{"compound": "tetragonal WSe3", "space_group": "P4/mbm, No. 127", "system": "(001) biaxial strain, ε = -0.75%", "method": "GFN1-xTB (tight binding)", "remark": "doubtful: it relaxed to a cell whose proportions differ from the given one's by over 8%", "volume per atom [Å3/atom]": 32.7}
{"compound": "rhombohedral LiMn6P4", "space_group": "R-3m, No. 166", "method": "PBE", "E_form [eV per atom]": -0.42}
{"compound": "monoclinic NaH4BO4", "space_group": "P21/c, No. 14", "system": "under 2 GPa pressure", "method": "PET-OMAD-S+D3(BJ) (machine-learned potential)", "volume per atom [Å3/atom]": 7.8, "observed": "NaH4BO4 (P21/c) at ambient pressure: volume = 8.88 Å³/atom (diffraction)"}
{"compound": "tetragonal YCu4Al8", "space_group": "I4/mmm, No. 139", "method": "PBE", "DOS within ~0.4 eV of EF [states/eV per atom]": 0.261}
{"compound": "monoclinic BiSbSeTe2", "space_group": "Cm, No. 8", "system": "(001) biaxial strain, ε = +1.5%", "method": "PBE+D3(BJ)", "elastic strain energy [meV per atom]": 2.241, "average in-plane normal stress (+ tensile, − compressive) [GPa]": 0.776}
{"compound": "hexagonal CaHgGeSb2", "space_group": "P-6m2, No. 187", "method": "PBEsol", "E_form [eV per atom]": -0.18}
{"compound": "tetragonal Fe3Cu3Sb2", "space_group": "P-4m2, No. 115", "method": "r2SCAN", "volume per atom [Å3/atom]": 14.4}
{"compound": "tetragonal ordered CsPbCl1.5Br1.5", "space_group": "P-4m2, No. 115", "method": "PBEsol", "volume per atom [Å3/atom]": 38.0}
{"compound": "tetragonal Sc2TaBiO8", "space_group": "I-4, No. 82", "system": "in the unit cell of Sc2TaNbO8", "method": "r2SCAN+rVV10", "directionally averaged hole effective mass (harmonic mean) [m0]": 1.772}
{"compound": "monoclinic CoAgCu4", "space_group": "Pm, No. 6", "method": "SevenNet-l3i5 (machine-learned potential)", "E_form [eV per atom]": 0.14}
{"compound": "trigonal WSiC2", "space_group": "P3m1, No. 156", "method": "PBE", "remark": "doubtful: it includes the strain energy of another functional's geometry", "E_form [eV per atom]": 0.15}
{"compound": "B2 AgCd", "method": "r2SCAN", "DOS within ~0.2 eV of EF [states/eV per atom]": 0.244}
{"compound": "trigonal ordered Ga0.75Al0.25As", "space_group": "P3m1, No. 156", "method": "r2SCAN", "lowest optical phonon frequency at Γ (imaginary shown as negative) [cm-1]": 54.22}
{"compound": "LaLuAl2O6", "space_group": "I-42m", "system": "at 6 GPa", "method": "HSE06@PBE", "calculated min. direct gap [eV]": 5.601}
{"compound": "cubic Cu2O", "space_group": "Pn-3m, No. 224", "system": "(110) biaxial strain, ε = +2.4%", "method": "GW (G0W0 from PBE)", "calculated electronic band gap [eV]": 1.07, "observed": "unstrained Cu2O (Pn-3m): band gap = 2.17 eV (300 K, direct)"}
{"compound": "TaNbC2", "space_group": "P-3m1", "method": "LDA", "DOS within ~0.2 eV of EF [states/eV per atom]": 0.473, "average vF [10⁵ m/s]": 4.156}
{"compound": "orthorhombic TiTaO4", "space_group": "Cmc21, No. 36", "method": "PBE", "DOS within ~0.4 eV of EF [states/eV per atom]": 0.307, "spin polarization P close to the Fermi level [%]": 76.83, "largest on-site spin moment [μB]": 0.841}
{"compound": "hexagonal ThIrGa", "space_group": "P-62m, No. 189", "method": "PBEsol", "DOS within ~0.2 eV of EF [states/eV per atom]": 0.598}
{"compound": "rutile SnO2", "system": "(001) biaxial strain, ε = -1%", "method": "rigid-ion Morse (force field)", "elastic strain energy [meV per atom]": 3.069, "average in-plane normal stress (+ tensile, − compressive) [GPa]": -4.185}
{"compound": "NiSb2", "space_group": "Pnnm", "system": "+1.6% biaxial strain in the (010) plane", "method": "r2SCAN", "remark": "without LO-TO splitting", "highest-frequency Γ mode without LO–TO splitting [cm-1]": 235}
{"compound": "cubic perovskite RbCaF3", "method": "PET-OMat-S (machine-learned potential)", "shear modulus (VRH average) [GPa]": 26.05, "polycrystalline Young's modulus (Hill) [GPa]": 66.12, "second-order elastic constant C11 [GPa]": 99.58, "second-order elastic constant C12 [GPa]": 21.75, "second-order elastic constant C44 [GPa]": 19.81, "ν_VRH": 0.269, "observed": "shear modulus = 27.28 GPa (perovskite, 298 K, Hill average of measured single-crystal constants, ultrasonic pulse), Poisson's ratio = 0.27 (perovskite, 298 K, Hill average of measured single-crystal constants, ultrasonic pulse)"}
{"compound": "hexagonal WPb2", "space_group": "P6222, No. 180", "method": "PBE", "calculated density [g/cm3]": 14.58, "⟨dNN⟩ [Å]": 2.992, "a-axis lattice constant [Å]": 5.565, "lattice constant c [Å]": 7.621, "average distance from the Pb site to its 10 nearest neighbors [Å]": 3.133}
{"compound": "monoclinic AgFe4V3O12", "space_group": "C2/m, No. 12", "method": "PBE+U", "magnetic moment [Bohr magnetons per atom]": 0.10}
{"compound": "rhombohedral Hg7S4Se3", "space_group": "R3m, No. 160", "method": "PBEsol", "E_form [eV per atom]": -0.18}